DFT results

[HSE] trigonal B3 N1 P2 [P3m1]: K0 = 206 GPa
[LDA] tetragonal Au1 In1 Pd2 [P4mm] (remark: doubtful): mean Fermi velocity ⟨vF⟩ = 7.168 10⁵ m/s
[r²SCAN] A-lanthanum oxide, +2% [1-100] uniaxial strain: lowest zone-center optical phonon frequency (negative if imaginary) = 101.0 cm^-1, mean κ_lat (T = 300 K) = 3.624 W/m·K, lattice thermal conductivity perpendicular to the c axis at room temperature = 3.697 W/m·K, phonon thermal conductivity along the c-axis at room temperature = 3.478 W/m·K, mean phonon thermal conductivity κph at room temperature, excluding phonon-isotope scattering = 3.625 W/m·K
[GGA-PBEsol] MnFeSn2 [Fm-3m]: elastic stiffness coefficient c12 = 94.88 GPa, elastic stiffness coefficient c44 = 9.55 GPa, largest local magnetic moment (spin contribution) = 2.871 μ_B, polycrystalline Poisson's ratio ν (Hill average) = 0.449, longitudinal wave velocity of the polycrystalline aggregate = 3.628 km/s, shear sound speed (polycrystalline) = 1.107 km/s
[rev-vdW-DF2] monoclinic Au5 Pt1 [C2/m], at a pressure of 12 GPa: mean density of states in a window of roughly ±0.2 eV centred on EF = 0.345 states/eV per atom
[GGA-PBEsol] tetragonal Mo1 Ta5 [P4/mmm]: calculated bandgap energy = 0.0 eV
[GGA-PBEsol] orthorhombic Ba1 Ni1 Sb1 Sn1 [Cmcm]: cell volume per atom = 25 A^3/atom
[r²SCAN0] orthorhombic Al1 As2 In3 P2 [Fmm2]: calculated bandgap energy = 2.2 eV
[HSE] ZrAu2Zn [Fm-3m]: cell volume per atom = 18 A^3/atom
[r²SCAN] orthorhombic S3 Se2 Sn4 Sr1 [Immm]: formation energy per atom = -0.8 eV atom⁻¹
[HSE12s] tetragonal Ni2 Si2 V1 [I4/mmm], fixed TaNi2Si2 cell: lowest zone-center optical phonon frequency (negative if imaginary) = 147.6 cm^-1
[TASK] tetragonal Au4 Ta1 [I4/mmm]: mean density of states in a window of roughly ±0.4 eV centred on EF = 0.384 states/eV per atom
[r²SCAN] hexagonal Cu1 Gd1 O2 [P63/mmc], (0001) plane strained biaxially by -3%: magnetic moment per atom = 1.8 μB per atom
[PET-OMat-S (machine-learned potential)] tetragonal YC2 [I4/mmm] (remark: without LO-TO splitting): maximum zone-center phonon frequency (no LO-TO splitting) = 1638 cm^-1
[SevenNet-l3i5 (machine-learned potential)] rhombohedral Bi1 Cl6 In1 K2 [R3]: elastic stiffness coefficient c44 = 6.34 GPa, polycrystalline Poisson's ratio ν (Hill average) = 0.351, longitudinal wave velocity of the polycrystalline aggregate = 2.666 km/s, shear sound speed (polycrystalline) = 1.278 km/s, θD from the mean sound velocity = 130.1 K
[GGA-PBEsol] Ca2Sc6O [Fm-3m]: polycrystalline Poisson's ratio ν (Hill average) = 0.326
[GGA-PBEsol] monoclinic Br1 Cl1 Fr3 H1 [C2/m]: formation energy per atom = -1.3 eV atom⁻¹
[r²SCAN+rVV10] LiGeAs [R-3m], on the lattice of LiSnAs: lowest zone-center optical phonon frequency (negative if imaginary) = 31.29 cm^-1
[evGW@r²SCAN] alpha-tin selenide, +1.6% [100] uniaxial strain: calculated bandgap energy = 1.0 eV; vs lab value: unstrained SnSe (orthorhombic GeSe-type, Pnma): band gap 0.92 eV
[v2-sregTM] trigonal Nb2 Re1 S8 Zr1 [P3m1], (0001) plane strained biaxially by -1.6% (remark: doubtful): DOS spin polarization near EF = 2.22 %
[GGA-PBEsol] orthorhombic Ca2 Cd1 Se2 Te2 Zn1 [Pmm2] (remark: doubtful): hole effective mass (harmonic mean over directions) = 1.290 m_0
[GGA-PBEsol] tetragonal Al1 Pt6 Ti1 [P4/mmm]: formation energy per atom = -0.8 eV atom⁻¹
[WC] tetragonal ordered CaS0.75Se0.25 [P4/mmm], at a pressure of 1.5 GPa: calculated minimum direct band gap = 1.999 eV
[HSE06+BSE] orthorhombic K1 O6 Sc1 Zr2 [Imm2]: binding energy of the lowest zero-momentum exciton = 0.666 eV, photon energy of the first optically allowed exciton resonance = 4.845 eV, index of refraction at 589 nm (excitons included) = 2.133
[BEEF-vdW] 3R-niobium diselenide, (0001) plane strained biaxially by -0.5% (remark: without LO-TO splitting): maximum zone-center phonon frequency (no LO-TO splitting) = 276 cm^-1
[HSE03] MgPtPd2 [P4/mmm]: mean density of states in a window of roughly ±0.2 eV centred on EF = 0.633 states/eV per atom
[vdW-DF-C09] tetragonal Au2 Ba1 Ga2 [I4/mmm], +0.75% [001] uniaxial strain: mean density of states in a window of roughly ±0.2 eV centred on EF = 0.574 states/eV per atom
[PBEsol+DMFT] cubic Ni4 Pd1 W1 [F-43m]: largest long-lived d-shell local moment in the paramagnetic state = 0.094 μ_B, largest instantaneous d-shell moment m_inst = 1.035 μ_B, effective mass enhancement = 1.477
[MACE-MPA-0 (machine-learned potential)] cubic Hf1 Nb1 V4 [F-43m]: cell volume per atom = 16 A^3/atom
[Stillinger-Weber (force field)] rhombohedral Cd8 S6 Se1 Te1 [R3m], -1% [0001] uniaxial strain: cell volume per atom = 26 A^3/atom
[HSE] Ca2Si [Fm-3m]: formation energy per atom = -0.5 eV atom⁻¹; vs lab value: Ca2Si (Pnma): formation enthalpy -168 kJ/mol (powder, 298 K, Knudsen effusion mass spectrometry and microbalance)
[GGA-PBEsol] tetragonal Br2 Cs2 F4 Te1 [I4/mmm]: mean clamped-ion dielectric constant = 2.772, zero-frequency electronic refractive index (directional average) = 1.665, optical birefringence (extraordinary minus ordinary) = 0.328